{"formula": "Sn₄N₄At₃Br", "sg": "Fmm2", "xc": "rVV10", "remark": "without LO-TO splitting", "ω_max(Γ) [cm^-1]": 670}
{"formula": "Mg₂GeO₄", "sg": "P3̄m1", "observed": "Mg2GeO4 (olivine, Pnma): bulk modulus = 120 GPa (single crystal, 298 K, adiabatic)", "xc": "rigid-ion Morse (force field)", "K_0 [GPa]": 108}
{"formula": "Sc₄Bi₃Te (scandium bismuth telluride)", "sg": "Cmmm", "xc": "r²SCAN", "average volume per atom [A^3/atom]": 26.7}
{"formula": "WNbS₃Te", "sg": "P3m1", "xc": "rVV10", "remark": "without LO-TO splitting", "ω_max(Γ) [cm^-1]": 372}
{"formula": "ordered Zn₀.₅Hg₀.₅S", "sg": "Pmn2₁", "xc": "GGA-PBEsol", "longitudinal wave speed c_L in a polycrystal [km/s]": 3.575, "shear sound speed (polycrystalline) [km/s]": 1.636, "θ_D from the mean sound velocity [K]": 192.5}
{"formula": "NbMo₄Si (niobium molybdenum silicide)", "sg": "Amm2", "xc": "HSE", "lowest q = 0 optical phonon frequency ν_opt (minus sign if imaginary) [cm^-1]": 113.5}
{"formula": "Ga2SbTe4", "sg": "I4/m", "xc": "GAM", "electronic density of states near the Fermi level (within about 0.2 eV) [states/eV per atom]": 0.712}
{"formula": "ordered Zr₀.₅Ti₀.₅Cl₃", "sg": "Fm3̄m", "xc": "LDA", "remark": "not the ground state", "magnetization M [μ_B/atom]": 0.19}
{"formula": "In₃Al₂As₂Bi₃", "sg": "Imm2", "xc": "WC", "remark": "doubtful: it includes the strain energy of another functional's geometry", "formation enthalpy [eV per atom]": -0.01}
{"formula": "ordered In₀.₂Ga₀.₈N", "sg": "Imm2", "observed": "In0.2Ga0.8N (alloy, P63mc): band gap = 2.58 eV (film, 51 nm, band-edge photoluminescence peak)", "xc": "LC-ωPBE", "calculated direct gap E_g,dir [eV]": 7.389}
{"formula": "Nb", "sg": "Im3̄m", "case": "+0.75% [001] uniaxial strain", "observed": "unstrained Nb (Im-3m): density = 8.5 g/cm³ (298 K)", "xc": "r²SCAN", "density [g/cm³]": 8.548, "average nearest-neighbor distance ⟨d_NN⟩ [Å]": 2.862, "shortest Nb nearest-neighbour distance [Å]": 2.862, "largest Nb–ligand distance in the first coordination shell [Å]": 2.862, "average strain perpendicular to the loading direction [%]": -0.249}
{"formula": "PbLaAgSeTe2", "sg": "Cmcm", "xc": "r²SCAN", "remark": "without LO-TO splitting", "ω_max(Γ) [cm^-1]": 147}
{"formula": "Ba4C3F", "sg": "Pm-3m", "xc": "HISS", "calculated band gap [eV]": 0.00}
{"formula": "ordered Hf₀.₅Ti₀.₅Zn", "sg": "P4/mmm", "xc": "PBEsol+SOC", "electronic density of states near the Fermi level (within about 0.4 eV) [states/eV per atom]": 0.864}
{"formula": "Sc-Ir-Cu-Ag compound Sc₆Ir₃Cu₂Ag", "sg": "Immm", "xc": "r2SCAN+SOC", "average volume per atom [A^3/atom]": 17.1}
{"formula": "Al₅InP₃N₃", "sg": "P3m1", "xc": "GGA-PBEsol", "K_0 [GPa]": 111}